DFT results

At the Stillinger-Weber (force field) level, Zn5HgS5Te (space group No. 156) shows a cell volume per atom of 21.9 A^3/atom.

According to PBEsol, Al4Ni3 (space group No. 166) (+4.5% shear strain between [0001] and [1-100]) has a density of electronic states g(E) within roughly 0.2 eV on either side of the Fermi level of 0.566 states/eV per atom, a strain energy E_s of 5.189 meV/atom and a shear component of the stress tensor of 2.920 GPa.

According to PBEsol, AlB2 (space group No. 191) (+1.5% biaxial strain in the (10-10) plane) (remark: without LO-TO splitting) has a maximum zone-center phonon frequency (no LO-TO splitting) of 979 cm-1. In experiments on unstrained AlB2 (hexagonal AlB2-type, P6/mmm), the highest zone-centre phonon is 980 cm⁻¹ (Raman scattering).

According to HSE06@PBE, Al3P2As (space group No. 156) (-0.8% biaxial strain in the (0001) plane) has a calculated energy band gap of 1.95 eV.